1. B19 PtMo: mBEEF volume per atom 14.7 Å3/atom
2. CaPS3 (R-3), +1.5% uniaxial strain along [1-100]: HSE06+D3 lattice parameter a 6.570 Å, cell length c 19.85 Å, volumetric mass density 2.268 g/cm³, mean distance to the closest neighbouring atom 2.185 Å, shortest Ca nearest-neighbour distance 2.837 Å, longest Ca–neighbour distance in the first coordination sphere 2.918 Å
3. Ga2NiRh2MnTi2 (P-4m2): HSE12+SOC theoretical band gap 0.00 eV
4. PdSc5Si4 (P4/mmm): GGA-PBEsol (remark: doubtful: the cell's symmetry or starting geometry may have kept it from a lower structure) formation energy per atom -0.61 eV per atom
5. Ni4CuCo3 (P4/mmm): mBEEF magnetization M 0.99 μB per atom
6. LuSeO3F (P-1), -1.5% biaxial strain in the (001) plane: GGA-PBEsol theoretical band gap 4.08 eV
7. Cu6Ni (R-3): optB88-vdW near-Fermi-level density of states (DOS, window half-width ≈ 0.2 eV) 0.367 states/eV per atom
8. Al2Hg3Se6 (R3): GGA-PBEsol mh* (harmonic average over directions) 0.288 m_0
9. Bi3S4 (R-3m), +1.6% biaxial strain in the (0001) plane: HISS near-Fermi-level density of states (DOS, window half-width ≈ 0.2 eV) 0.292 states/eV per atom
10. CuSiAsS (R3m): r²SCAN lattice parameter a 3.774 Å, cell length c 18.50 Å, volumetric mass density 4.337 g/cm³, mean distance to the closest neighbouring atom 2.217 Å
11. Al2Mg3Co6Si (Immm), at 1.5 GPa: HSE theoretical band gap 0.00 eV
12. Sn3Ge5Pb6 (Cm): PET-MAD-S 1.6 (machine-learned potential) modulus of rigidity (Hill average) 18.55 GPa, Young's modulus (Voigt–Reuss–Hill average) 48.72 GPa, ν (Hill average) 0.313, polycrystalline longitudinal elastic wave velocity vl 3.124 km s⁻¹, isotropic aggregate VS 1.629 km s⁻¹, Debye temperature from elastic constants 168.7 K
13. InCuTiCl6 (P312): PET-OMAD-S (machine-learned potential) volume per atom 25.3 Å3/atom
14. GaLa2Te (Cmcm): r2SCAN+D4 near-Fermi-level density of states (DOS, window half-width ≈ 0.2 eV) 0.659 states/eV per atom
15. Na2O (Fd-3m), -1% biaxial strain in the (111) plane: GGA-PBEsol volume per atom 40.6 Å3/atom [measured: unstrained Na2O (Fm-3m): volume = 14.25 Å³/atom (diffraction)]
16. Al6Pd (P4/mmm): GGA-PBEsol volume per atom 16.8 Å3/atom
17. bixbyite Ni2O3: SevenNet-0 (machine-learned potential) (remark: without LO-TO splitting) highest-frequency Γ mode without LO–TO splitting 381 cm-1
18. Co5Zr (F-43m): optB86b-vdW magnetization M 1.08 μB per atom
19. AlIn2P3 (C2/m), +1.5% biaxial strain in the (001) plane: PET-OMAD-S (machine-learned potential) E(ε) − E(0) 3.867 meV/atom, mean in-plane stress (negative in compression) 2.040 GPa
20. Sn3In3Au4Sb2 (R3m), +1% biaxial strain in the (0001) plane: HSE theoretical band gap 0.00 eV
21. MoTiSnSe6 (P3m1): r2SCAN+rVV10 volume per atom 22.9 Å3/atom
22. YRu (R-3m): PET-OMAD-S (machine-learned potential) incompressibility 107 GPa
23. MgSn2O3 (Pmn2_1), -1% biaxial strain in the (001) plane: r²SCAN optical absorption threshold at 10 per micron 1.993 eV, spectral reflectance at 589 nm 25.75 %, real part of the complex refractive index at 589 nm 2.882, extinction coefficient at 589 nm 0.674, real part of the complex refractive index at 193 nm 1.746, extinction coefficient at 193 nm 0.980
24. monteponite (CdO), -2% biaxial strain in the (001) plane: PET-OMat-S (machine-learned potential) volume per atom 13.5 Å3/atom [measured: unstrained CdO (Fm-3m): volume = 12.95 Å³/atom (diffraction)]